DFT results

## Hf6PtAl2 intermetallic (P-62m, #189), at 6 GPa
DFT-PBEsol results
average DOS within approximately ±0.2 eV of the Fermi level: 0.839 states/eV per atom

## Sr2BN2I (R-3m, #166)
DFT-PBEsol results
K0: 46 GPa

## Ta2WN3 (P-62c)
r2SCAN+SOC results
average DOS within approximately ±0.4 eV of the Fermi level: 0.343 states/eV per atom

## In3Al2P5 (I-4m2)
PBEsol+D3 results
orientationally averaged effective hole mass (harmonic average): 0.231 m₀

## CuYOS (R-3m, #166)
MACE-MPA-0 (machine-learned potential) results
E_form: -2.1 eV/atom

## Hf3SiC (Cmcm, #63)
DFT-HSE06 results
atomic volume: 16 Å3/atom

## potassium barium molybdenum oxide K2BaMo2O8 (R-3m, #166), +2% uniaxial strain along [1-100]
r2SCAN+D3(BJ)-ATM results
relative permittivity εr (electronic contribution, averaged over directions): 2.924
static refractive index n(0) averaged over directions: 1.710

## sodium gold oxide Na3AuO (Pm-3m, #221)
DFT-HSE06 results
calculated energy gap: 1.8 eV

## AsSeBr (R3m, #160)
HSE06+D3(BJ) results
remark: without LO-TO splitting
maximum zone-center phonon frequency (no LO-TO splitting): 280 cm^-1

## Ti2Cr intermetallic (Cmcm, #63), at 8 GPa
DFT-PBEsol results
atomic volume: 14 Å3/atom

## LaAuSb2 (P4/nmm)
PET-MAD-S 1.6 (machine-learned potential) results
atomic volume: 26 Å3/atom
experiment: volume 25.66 Å³/atom (diffraction)

## Pb4CdSTe4 (R3m), +1.2% shear strain between [11-20] and [1-100]
DFT-HSE06 results
mean nearest-neighbour (NN) spacing: 3.088 angstrom
shortest center-to-vertex distance in the Pb coordination polyhedron: 2.977 angstrom
maximum first-shell bond length around lead: 3.289 angstrom